Calculated properties

Compound & Symmetry & Case & Theory & Remark & Result & experiment \\
\hline
indium monoarsenide & - & biaxially strained by +3% in the (110) plane & r2SCAN+D4 & without LO-TO splitting & maximum zone-center phonon frequency (no LO-TO splitting) 205 1/cm & unstrained InAs (F-43m): highest zone-centre phonon = 214.8 cm⁻¹ \\
PI3 & R-3 & - & GLLB-SC & - & electron band mass 0.79 m₀ & - \\
Sr$_2$SnPbO$_6$ & P4/mmm, No. 123 & at p = 4 GPa & r2SCAN & - & mean atomic volume 14 Å3/atom & - \\
ordered Ge$_{0.5}$Sn$_{0.5}$O$_2$ & P-4m2, No. 115 & - & PBEsol & - & enthalpy of formation -1.5 eV atom⁻¹ & - \\
cubic perovskite CsCdF3 & Pm-3m & - & PET-OMat-S (machine-learned potential) & - & mean atomic volume 19 Å3/atom & - \\
ordered NiSi$_{0.25}$Ge$_{0.75}$ & Pm, No. 6 & uniaxially strained by +2% along [010] & LDA & - & DOS near E$_F$ (about ±0.2 eV) 0.290 states/eV per atom & - \\
CrMnO$_4$ & Cmmm, No. 65 & uniaxially strained by -1.5% along [100] & PBE & - & DOS near E$_F$ (about ±0.2 eV) 0.291 states/eV per atom; spin polarisation of the electronic states near the Fermi level -66.01 %; maximum local spin moment 2.386 μB & - \\
TaReS$_2$Se$_2$ & R3m, No. 160 & - & PBE+D3(BJ) & - & volumetric mass density 8.716 g cm⁻³; mean nearest-neighbor separation 2.468 Å; lattice constant a 3.319 Å; c 35.30 Å; average nearest-neighbor distance at the 6-coordinate Ta site 2.520 Å & - \\
HfNb$_4$C$_5$ & R-3m, No. 166 & - & MACE-MPA-0 (machine-learned potential) & - & G$_{Hill}$ 181.9 GPa; Young's modulus (Voigt–Reuss–Hill average) 458.6 GPa; C$_{11}$ 544.8 GPa; C$_{12}$ 185.9 GPa; C$_{13}$ 219.3 GPa; C$_{33}$ 540.4 GPa & - \\
ScHfN$_2$F & P-6m2, No. 187 & - & MS2 & - & DOS near E$_F$ (about ±0.2 eV) 0.261 states/eV per atom & - \\
GaAl2F9 & P4/mmm & -1.5% uniaxial strain along [110] & SevenNet-l3i5 (machine-learned potential) & - & strain energy 1.301 meV per atom; uniaxial stress (tension positive) -2.191 GPa & - \\
GaB3SbAs3 & Ima2 & - & HSE06 & - & calculated band-gap energy 1.0 eV & - \\
ordered Sn$_{0.1}$Si$_{0.4}$Ge$_{0.5}$ & Imm2, No. 44 & - & vdW-DF-cx & - & calculated E$_g$ (direct) 0.403 eV & - \\
ordered Ge$_{0.75}$Sn$_{0.25}$C & P3m1, No. 156 & - & GFN1-xTB (tight binding) & - & mean atomic volume 16 Å3/atom & - \\
rutile vanadium(IV) oxide & P4$_2$/mnm, No. 136 & uniaxially strained by -0.5% along [001] & PBEsol & - & lattice constant a 4.546 Å; c 2.793 Å; volumetric mass density 4.773 g cm⁻³; mean nearest-neighbor separation 1.904 Å; minimum first-shell coordination distance d$_{min}$ of O 1.904 Å; distance from O to its farthest first-shell neighbor 1.919 Å & unstrained VO2 (C4 (rutile type), P42/mnm): density = 4.65 g/cm³; unstrained VO2 (rutile, P42/mnm): a = 4.555, c = 2.851 Å \\
TaNbC2 & P-6 & - & LAK & - & DOS near E$_F$ (about ±0.4 eV) 0.404 states/eV per atom & - \\
SnSi2C3 & P3m1 & - & PBEsol & - & electron band mass 0.31 m₀ & - \\
ordered AlAs$_{0.125}$P$_{0.125}$Sb$_{0.75}$ & Amm2, No. 38 & under +1.8% shear between [001] and [100] & PET-OMat-S (machine-learned potential) & - & strain energy 1.069 meV per atom; τ$_{shear}$ 0.702 GPa & - \\
InGaAlAs$_3$ & P6$_3$mc, No. 186 & - & LDA & doubtful: it includes the strain energy of another functional's geometry & enthalpy of formation -0.3 eV atom⁻¹ & - \\
lanthanum zirconium oxide pyrochlore & - & - & PBEsol & - & electron band mass 0.97 m₀ & - \\
TaAlN$_2$ & P-3m1, No. 164 & - & MACE-MPA-0 (machine-learned potential) & without LO-TO splitting & maximum zone-center phonon frequency (no LO-TO splitting) 652 1/cm & - \\
platinum diantimonide & P-3m1, No. 164 & - & PBE+D3(BJ) & - & DOS near E$_F$ (about ±0.4 eV) 0.462 states/eV per atom & - \\
ReO3-type tungstic oxide & - & +2.4% (001) biaxial strain, out-of-plane dimension fixed & r2SCAN & - & lowest optical phonon frequency at Γ (imaginary shown as negative) -383.6 1/cm & - \\
YAl$_3$O$_6$ & C2/m, No. 12 & - & r2SCAN & doubtful: it includes the strain energy of another functional's geometry & enthalpy of formation -3.3 eV atom⁻¹ & - \\
protactinium(IV) chloride & I4$_1$/amd, No. 141 & lattice parameters set to PaBr$_4$ values & LDA & - & net magnetization 0.2 Bohr magnetons per atom & - \\
VPt$_2$Se$_4$Te$_2$ & C2/m, No. 12 & - & LDA & - & calculated band-gap energy 0.0 eV & - \\
BaTiO3 & Amm2 & - & PBE & - & lattice constant a 3.982 Å; lattice constant b 5.807 Å; c 5.859 Å; volumetric mass density 5.716 g cm⁻³; mean nearest-neighbor separation 2.069 Å; minimum first-shell coordination distance d$_{min}$ of Ba 2.792 Å & a = 3.983, b = 5.675, c = 5.692 Å (neutron diffraction, on the paper's own axes); BaTiO3 (tetragonal perovskite, P4mm): density = 6.016 g/cm³ (ceramic, X-ray (theoretical) density from measured unit cell volume, X-ray diffraction) \\
Li$_2$NbO$_2$ & C2/m, No. 12 & - & PBEsol & - & enthalpy of formation -1.8 eV atom⁻¹ & - \\
zinc-blende Si$_{0.5}$Ge$_{0.5}$ & F-43m, No. 216 & - & PBEsol & - & calculated band-gap energy 0.5 eV & Si0.5Ge0.5 (alloy, amorphous): optical gap = 1.45 eV (film, hydrogenated a-Si,Ge:H, about 50 at.% Ge, glow discharge, Tauc plot) \\
EuSrNF & R3m, No. 160 & - & SevenNet-0 (machine-learned potential) & - & bulk modulus B 60 GPa & - \\
ordered Sn$_{0.3}$Ge$_{0.7}$ & R3m, No. 160 & biaxially strained by +1.5% in the (0001) plane & PBE & - & lattice constant a 4.316 Å; c 52.56 Å; volumetric mass density 5.079 g cm⁻³; mean nearest-neighbor separation 2.586 Å; minimum first-shell coordination distance d$_{min}$ of Sn 2.661 Å; distance from Sn to its farthest first-shell neighbor 2.793 Å & - \\
GeHfO4 & F-43m & - & PBE0 & - & calculated E$_g$ (direct) 6.878 eV & - \\